In the lab, AuBr (P42/ncm) shows a volume of 28.02 Å³/atom (diffraction). At the LDA level, AuBr [P4_2/ncm, tetragonal] shows a volume of 25.4 Å³/atom.
At the SevenNet-0 (machine-learned potential) level, CuPbAs [P4_2/mmc, tetragonal] shows a lowest optical phonon at the zone centre (negative if imaginary) of -84.06 cm⁻¹.
According to HSEsol, a two-dimensional crystal of PtTe2 has an ionization potential of 5.21 eV.
According to PET-OMat-S (machine-learned potential), CdMnSe2 [Cm] (-0.8% biaxial strain in the (010) plane) has an energy relative to the unstrained cell of 0.670 meV/atom and a mean in-plane stress, positive in tension of -0.478 GPa.